Simulation summary

| crystal | symmetry | system | method | remark | result | experiment |
|---|---|---|---|---|---|---|
| Zr3Pb2C2 | R-3m | - | r²SCAN | - | net spin moment 0.0 μB/atom | - |
| Co2Ni3Sb | P63/m | - | r²SCAN | - | volume 13 A^3/atom | - |
| AgCuHgSnS4 | I-4 | - | HSE06 | - | calculated minimum direct energy gap 0.75 eV; calculated band gap with SOC 0.72 eV | - |
| tetragonal zinc orthotitanate | - | - | HSE06 | - | calculated minimum direct energy gap 4.24 eV; crystal density 5.32 g cm⁻³; energy above the convex hull of competing phases 18 meV per atom | Zn2TiO4 (cubic inverse spinel, Fd-3m): optical gap = 3.56 eV (direct Tauc plot, phase assigned within multiphase powder, diffuse reflectance Tauc plot); Zn2TiO4 (spinel, Fd-3m): density = 5.12 g/cm³ |
| Ir3PdSi2 | P-4m2 | (113) surface | r²SCAN | - | work function Φ 5.1 eV | - |
| BaRh8Ga6Bi2 | Immm | - | r²SCAN | - | volume 18 A^3/atom | - |
| CeZr6Sn16TcO48 | C2/m | - | PBE0 | - | calculated band-gap energy 3.7 eV | - |
| NaHf4GaPb2N2 | P63/mmc | - | r²SCAN | - | volume 18 A^3/atom | - |
| monoclinic double perovskite La2MgHfO6 | - | - | r²SCAN | without LO-TO splitting | highest phonon wavenumber at q = 0 (without LO–TO splitting) 693 cm-1 | - |
| Sr7In | Pnma | - | r²SCAN | - | heat of formation -0.2 eV per atom | - |
| Ga2AlIrO6 | P21/m | carriers: electrons | HSE06 | - | HSE06 conduction-band effective mass in the light-mass direction 0.35 m_e; HSE06 conduction-band effective mass in the heavy-mass direction 0.37 m_e; assured electron density-of-states effective mass (HSE06) 0.35 m_e; HSE06 conduction-band complexity factor 1; assured Nv*K* for electrons (HSE06) 1; minimum vertical separation between the two lowest conduction bands near the CBM (HSE06) 0.76 eV | - |
| Cd3AsCl3 | Pm | - | HSE06 | - | calculated minimum direct energy gap 1.73 eV; calculated band gap with SOC 1.72 eV | - |
| (11-26)-oriented ErAl3Ge3 surface | R-3 | - | r²SCAN | - | work function Φ 3.6 eV | - |
| orthorhombic silver sulphate | - | - | r²SCAN | - | heat of formation -1.0 eV per atom | formation enthalpy = -715 kJ/mol (orthorhombic, 298 K) |
| NaCaHO | Pm | - | HSE06 | - | calculated band-gap energy 4.9 eV | - |
| CsAgSiTe3 | Cmcm | - | r²SCAN+rVV10 | - | net spin moment 0.0 μB/atom | - |
| lanthanum tantalate | Pbcn | - | r²SCAN | - | volume 15 A^3/atom | LaTaO4 (Cmc21): volume = 13.72 Å³/atom (diffraction) |
| HoInTe2 | R-3m | - | HSE06 | 4f levels left out | calculated band-gap energy 0.2 eV | - |
| (110)-oriented Cr2VMo2O12 surface | Pbcn | - | r²SCAN | - | surface energy 0.7 J/m^2 | - |
| (100)-oriented ordered Zr0.25Ti0.75N surface | Pm-3m | - | r²SCAN+rVV10 | - | surface energy 1.7 J/m^2 | - |
| LuSc7RuPd5CuAu | P4/nmm | - | r²SCAN | - | heat of formation -0.8 eV per atom | - |
| Ti2VFe6AlSi2 | Immm | - | HSE06 | - | calculated minimum direct energy gap 2.12 eV | - |
| VMnCoIr5 | P4/mmm | - | r²SCAN | - | heat of formation -0.4 eV per atom | - |
| Li2YSiN3 | C2/m | - | r²SCAN | - | calculated band-gap energy 2.8 eV | - |